Computed values

[PBEsol] Li₂TaNbO₆ [R3, #146]: unit-cell parameter a = 5.136 angstrom, lattice constant c = 13.79 angstrom
[SevenNet-l3i5 (machine-learned potential)] Cd₃S₂Se [Cm, #8]: cell volume per atom = 27.4 Å^3/atom
[PBEsol] LaB6 [Pm-3m], (111) surface, 9.5 Å film: work function Φ = 4.15 eV [experimental value: work function = 2.8 eV (single crystal, (111) face, 300 K, field-emission retarding potential)]
[LDA] Co [Fm-3m], (110) surface, 5.0 Å film: work function Φ = 4.73 eV [experimental value: Co (fcc, Fm-3m): work function = 5 eV]
[PBEsol] C14 Mg₂Y(101̄0) [P6₃/mmc, #194], slab thickness = 15.6 Å: mean nearest-neighbour (NN) spacing = 3.101 angstrom, vertical distance between the film's topmost and bottommost nuclei = 14.16 angstrom, minimum nearest-neighbour distance = 2.892 angstrom
[HSE06] AlB₅N₅As [P1, #1]: theoretical band gap = 0.00 eV
[PBEsol] TaSn₃Se₈, Sb(Sn) defect (site 1 of 2) in a sheet, site fraction 1/6: substitutional energy = 0.05 eV
[PBEsol] Ga₂PSb(112̄0) [R3m, #160], slab thickness = 8.1 Å: electron affinity χ = 3.93 eV
[PBEsol] MnFeNi2 [I-4m2], (100) surface, 7.1 Å film: D(E) averaged from about 0.2 eV below to about 0.2 eV above EF = 1.047 states/eV per atom, spin polarization around the Fermi energy = -48.92 %, largest local magnetic moment (spin contribution) = 3.783 Bohr magnetons
[PBE+D3(BJ)] Al₄P₂AsSb(010) [Cm, #8], slab thickness = 6.1 Å (remark: doubtful: it includes the strain energy of another functional's geometry): specific surface energy = 0.99 J m⁻²
[r²SCAN] Ir₂P [Fm3̄m, #225], neutral Oᵢ defect, 24-site supercell: D(E) averaged from about 0.4 eV below to about 0.4 eV above EF = 0.352 states/eV per atom
[PBE0@PBE] Zn6S5Se [P-4m2]: theoretical band gap = 3.85 eV